Computed values

1. Sb3In2 in P-3m1, (10-11) surface, 14.3 Å film: AM05 vacuum work function 4.09 eV
2. GaSe in P-6m2, neutral Ga vacancy (site 1 of 2), under -0.75% of biaxial strain in the (0001) plane, 32-atom cell, Se-rich: PBE+D3(BJ) (remark: doubtful) ΔE_f 1.65 eV
3. VNbTaC₂N in No. 6: PET-OMat-S (machine-learned potential) K_0 254 GPa
4. BiSrS₂F in No. 129, nanosheet, 2L: rev-vdW-DF2 cleavage energy 0.56 J/m²
5. FeHfSe (110) in No. 216, d_slab = 10.1 Å: DFT (PBE) (remark: doubtful) vacuum work function 3.66 eV
6. NaSi2N3 in Cmc21, Cd substituting for Na, 25% Cd: HSE06 hybrid DFT calculated width of the largest electronic gap close to E_F 2.986 eV, calculated electronic gap between occupied and empty levels 0.000 eV
7. ordered MoS₀.₇₅Te₁.₂₅ in No. 8, V_Te[0] defect (site 3 of 5), supercell of 24 atoms: r2SCAN+rVV10 mean outward relaxation of the nearest neighbours around the defect -0.068 Å, greatest distance moved by any host atom 0.087 Å
8. PdFe in No. 194: DFT (PBEsol) a-axis lattice constant 2.675 Å, length of lattice vector c 8.597 Å, crystallographic density D_x 10.11 g/cm3, avg. NN distance r_NN 2.647 Å, shortest interatomic contact 2.647 Å
9. VNbC (11-20) in No. 156, d_slab = 4.5 Å: DFT (PBEsol) avg. NN distance r_NN 2.006 Å, separation of the film's two opposite outermost atomic planes 2.932 Å, shortest interatomic contact 1.951 Å
10. Ti₂ZrN₃ (010) in No. 71, d_slab = 4.4 Å: DFT (PBE) γ_surf 1.29 J/m²
11. wurtzite MgO: DFT (PBE) volume 12.1 Å^3/atom; vs expt.: MgO (Fm-3m): volume 9.44 Å³/atom (diffraction)
12. AlInO₃ in No. 155: DFT (PBEsol) (remark: doubtful) hole eff. mass (directional harmonic avg.) 1.716 m0
13. SnAlMg₆ in No. 187: revPBE+D3(BJ) E_f -0.08 eV atom⁻¹
14. Ge₂SiN₄ in No. 9, V_Si[0] defect, 28-atom cell, μ_i = μ_i(pure element): SevenNet-l3i5 (machine-learned potential) ΔE_f 10.25 eV
15. BaSrTi2O6 in I4mm, neutral Ti vacancy, 30-atom cell, from the pure elements: DFT (PBEsol) ΔE_f 14.96 eV
16. ordered Si₀.₅Ge₀.₅ in No. 51, Ge_Si[0] defect, -1.2% equibiaxial strain in (100) ∥ cubic {110}, supercell size: 32 atoms: RPBE calculated width of the largest electronic gap close to E_F 0.395 eV, calculated electronic gap between occupied and empty levels 0.395 eV; vs expt.: Si0.5Ge0.5 (alloy, amorphous): optical gap 1.43 eV (film, hydrogenated a-Si,Ge:H, about 50 at.% Ge, magnetron sputtered, Tauc plot)
17. Ni₃Hf (0001) in No. 194, d_slab = 6.4 Å: RPBE (remark: doubtful: it includes the strain energy of another functional's geometry) γ_surf 2.15 J/m²
18. Ta2NbC3 in Immm, (010) surface, 6.7 Å film: DFT (PBE) vacuum work function 3.49 eV
19. ω-WB₂: DFT (PBE) a-axis lattice constant 3.019 Å, length of lattice vector c 14.06 Å; vs expt.: a = 2.983, c = 13.879 Å (X-ray diffraction)
20. ZnMgSi₂N₄ in No. 7: DFT (PBEsol) (remark: doubtful: it includes the strain energy of another functional's geometry) MgSiN₂–ZnSiN₂ mixing energy (Pna21 endmembers as reference) -3.125 meV per atom
21. ZnLaSbS in No. 129: DFT (PBE) electronic DOS in a window of about ±0.4 eV centered on the Fermi energy 0.141 states/eV per atom
22. TiGeSi (100) in No. 43, d_slab = 4.9 Å: DFT (PBE) vacuum work function 4.65 eV
23. AlY₂Si₂ (100) in No. 71, d_slab = 6.1 Å: DFT (PBEsol) γ_surf 1.58 J/m²
24. Al, (311) film, about 11 Å thick, with In for the outermost Al: optB86b-vdW (remark: doubtful) vacuum work function 4.11 eV
25. WMoN2 in P63/mmc: PET-OMAD-S (machine-learned potential) E_f -0.56 eV atom⁻¹
26. CdAl₂, (100)-oriented film, around 9 Å thick, {110} surface in the parent cubic setting, substitutional Ge on the outermost Cd sites: DFT (PBE) (remark: doubtful) electronic DOS in a window of about ±0.2 eV centered on the Fermi energy 0.428 states/eV per atom
27. tetragonal PbO, nanosheet, 3L: RPBE electron affinity 2.25 eV
28. wurtzite BeTe (11-20), d_slab = 8.0 Å: DFT (PBE) avg. NN distance r_NN 2.392 Å, separation of the film's two opposite outermost atomic planes 6.272 Å, shortest interatomic contact 2.364 Å
29. SrF2 in Pnma: DFT (PBEsol) calculated E_gap 7.14 eV
30. PtIrGe₂ (100) in No. 31, d_slab = 3.7 Å: DFT-LDA γ_surf 1.35 J/m²
31. AlCo, (100)-oriented film, ~8 Å thick, indexed on the ordered crystal's axes: DFT (PBE) a-axis lattice constant 3.606 Å, b lattice parameter 5.063 Å, avg. NN distance r_NN 2.435 Å, distance between the outermost atomic planes 6.901 Å
32. Hf₂S₂SeTe in No. 6, V_Te[0] defect, supercell of 24 atoms: SCAN electronic DOS in a window of about ±0.4 eV centered on the Fermi energy 0.354 states/eV per atom